Al4Se3S (P3m1), +0.8% biaxial strain in the (0001) plane | PBE+rVV10L | computed direct gap E$_g$,dir 1.964 eV
BaPbAsI (Pmm2, no. 25) | PW91 (remark: doubtful: the gap is so narrow that the bands may be crossed or inverted) | computed direct gap E$_g$,dir 0.819 eV
CaGa$_4$O$_7$ (C2/c, no. 15), (001) biaxial strain, ε = +1% | HSE06@PBE | computed direct gap E$_g$,dir 4.101 eV
wurtzite ZnO (P6$_3$mc, no. 186), at 20 GPa | DFT-PBEsol | computed direct gap E$_g$,dir 0.867 eV; vs measured: ZnO (wurtzite, P63mc) at ambient pressure: band gap = 3.2 eV
InGa$_3$O$_6$ (R3, no. 146) | GLLB-SC | computed direct gap E$_g$,dir 4.284 eV; vs measured: In0.5Ga1.5O3 (alloy, monoclinic beta-Ga2O3 type (dominant), C2/m): band gap = 4.55 eV (film)
SnGe$_2$O$_6$ (C2, no. 5) | HSE06@PBE | computed direct gap E$_g$,dir 4.483 eV
cubic SrTiO$_3$ (Pm$\bar{3}$m, no. 221) | GW (G0W0 from PBE) | computed direct gap E$_g$,dir 3.664 eV; vs measured: smallest direct gap = 3.74 eV (photoelectrolysis quantum efficiency)
vacancy-ordered double perovskite Cs$_2$SnCl$_6$ (Fm$\bar{3}$m, no. 225) | HSE03 | computed direct gap E$_g$,dir 3.722 eV; vs measured: band gap = 3.9 eV (vacancy-ordered double perovskite)
TlSbO3 (R-3), on the lattice of KSbO3 | DFT (LDA) | computed direct gap E$_g$,dir 1.437 eV
Sr2HfPbO6 (Amm2) | DFT (LDA) | computed direct gap E$_g$,dir 1.591 eV
WS2 (P63/mmc) | LDA (VWN)+SOC | computed direct gap E$_g$,dir 1.606 eV; vs measured: smallest direct gap = 1.97 eV (roughly, as the A exciton's energy, at an unstated temperature, by spectroscopic ellipsometry, on exfoliated multilayer flakes)
β-Si$_3$N$_4$, relaxed from P63 | revPBE | computed direct gap E$_g$,dir 4.579 eV; vs measured: Si3N4 (γ, spinel, Fd-3m): band gap = 5.05 eV
cubic CsPbF3 (Pm-3m), -0.75% biaxial strain in the (001) plane | HSE06@PBE | computed direct gap E$_g$,dir 3.877 eV
Sb$_2$WO$_6$ (Aea2, no. 41) | HSE06@PBE | computed direct gap E$_g$,dir 2.450 eV; vs measured: Sb2WO6 (P-1): band gap = 2.38 eV (nanostructure, UV-vis absorption edge of a suspension)
delafossite CuInO$_2$ (R$\bar{3}$m, no. 166) | WC | computed direct gap E$_g$,dir 0.740 eV
InLiH2F2 (R3m) | DFT-PBEsol | computed direct gap E$_g$,dir 2.697 eV
InScO$_3$ (C2/m, no. 12) | DFT-PBEsol | computed direct gap E$_g$,dir 2.936 eV
GeZrO$_4$ (P$\bar{4}$m2, no. 115), lattice fixed to that of NbZrO$_4$ | DFT-PBE | computed direct gap E$_g$,dir 0.226 eV
W$_3$SSe$_5$, isolated sheet | HSE06@PBE | computed direct gap E$_g$,dir 2.138 eV
HfSnSSe$_3$ (P3m1, no. 156), (0001) biaxial strain, ε = -1% | DFT (LDA) (remark: doubtful: the gap is so narrow that the bands may be crossed or inverted) | computed direct gap E$_g$,dir 1.054 eV
Ge$_2$SSe (Pmn2$_1$, no. 31) | HSE06@PBE | computed direct gap E$_g$,dir 1.679 eV; vs measured: Ge2SSe (alloy, Pnma): smallest direct gap = 1.38 eV (polarised absorption and photoreflectance)
MgZn$_5$Se$_6$ (R3, no. 146) | HSE06@PBE | computed direct gap E$_g$,dir 2.527 eV
Sc2AlN3 (R3), on the lattice of Ga2AlN3 | DFT-PBE | computed direct gap E$_g$,dir 3.183 eV
BN, isolated sheet | DFT-PBE | computed direct gap E$_g$,dir 4.672 eV
CsSrI$_3$ (Pm$\bar{3}$m, no. 221) | DFT (LDA) | computed direct gap E$_g$,dir 3.566 eV
ScN (Fm-3m), on the lattice of InN | DFT-r2SCAN | computed direct gap E$_g$,dir 1.448 eV; vs measured: unstrained ScN (rock-salt, Fm-3m): smallest direct gap = 2.1 eV
Na$_2$TaNbO$_6$ (R$\bar{3}$, no. 148) | HSE06@PBE | computed direct gap E$_g$,dir 4.119 eV
AlTaO4 (Cm), on the lattice of VTaO4 | HSE03 | computed direct gap E$_g$,dir 4.582 eV
Sr$_3$Hf$_2$ZrO$_9$ (P4/mmm, no. 123), (001) biaxial strain, ε = +1.5% | HSE06@PBE | computed direct gap E$_g$,dir 5.599 eV
indium gallium aluminum nitride InGaAl2N4 (P-42m), -0.5% biaxial strain in the (001) plane | PBE0 | computed direct gap E$_g$,dir 3.852 eV
Mg$_3$Cd$_4$HgS$_8$ (Pm, no. 6), lattice fixed to that of Mg$_3$Cd$_4$HgSe$_8$ | DFT (LDA) | computed direct gap E$_g$,dir 0.925 eV
delafossite LuAgO$_2$, at 1.5 GPa | HSEsol | computed direct gap E$_g$,dir 4.287 eV